Computed values

- Na₂TiSe₂S (space group Pmmn, No. 59): r2SCAN+rVV10 net magnetization 0.0 Bohr magnetons per atom
- Li₄Al₄Si₃ (space group Immm, No. 71): DFT (PBEsol) volume 16 Å³/atom
- Mg3SiO4F2 (space group Pnma): DFT (r2SCAN) high-frequency dielectric constant ε∞ 2.46, lowest optical phonon frequency at Γ 111 1/cm, frequency of the highest optical mode at the Γ point (LO–TO splitting included) 1057 1/cm
- Li₃BiZn₂O₆ (space group C2/m, No. 12): DFT (r2SCAN) formation energy -1.6 eV per atom
- NaTlCl₄ (space group I4̄2m, No. 121): r2SCAN+rVV10 formation energy -1.3 eV per atom
- TcOsAl2 (space group P4/nmm): DFT (PBEsol) density ρ 10.35 g cm⁻³, electronic DOS g(EF) 0.39 per eV per atom
- wurtzite ZnTe (space group P63mc): GW (G₀W₀@r2SCAN) theoretical band gap Eg 2.5 eV [measured: ZnTe (P63mc): band gap 2.3 eV (nanostructure, micro-photoluminescence of single nanowires at room temperature)]
- Ca2Ga2I (space group P63/mmc): DFT (r2SCAN) net magnetization 0.0 Bohr magnetons per atom
- LiZnGa (space group P6̄m2, No. 187): DFT (r2SCAN) α_sol (flat surface) 29 %, localised surface plasmon Q factor (−ε1/ε2) for 250 nm light 1.94, power reflection coefficient at 250 nm 72 %, visible light transmittance of a film 10 nm thick 19 %
- LuScAl₂O₆ (space group P3̄m1, No. 164): DFT (r2SCAN) volume 11 Å³/atom
- LiCa₂C₃H (space group P4/mbm, No. 127): Pollmann-Büttner model on r2SCAN, with the ions' screening, across the indirect gap indirect exciton binding energy including ionic screening 0.0086 eV
- Ge₂TeSe (space group R3m, No. 160): r2SCAN+rVV10 electron density-of-states effective mass 0.85 m₀, electron effective mass in the lightest direction 0.11 m₀, effective electron mass mn* in the direction of largest mass 0.34 m₀, CB to CB+1 separation ΔE at the CBM k-point 0.40 eV, m*_DOS,h 1.06 m₀, smallest principal effective mass of holes 0.20 m₀
- Y₂TiOs₃Al₈ (space group Cmcm, No. 63): a learned potential, Reuss's bound at 300 K, on a structure that the potential relaxed and DFT didn't KR (300 K, MLIP) 125.5 GPa
- SrPbO2 (space group R-3m): DFT (r2SCAN) formation energy -2.0 eV per atom
- CeNi₄Si (space group Cmmm, No. 65): DFT (PBEsol) ρ(300 K) for 8 nm × 8 nm wire 24.4 μΩ·cm
- TiNb2Cd (space group F-43m): isotropic Eliashberg theory in PBEsol superconducting transition temperature from isotropic Eliashberg theory 5.2 K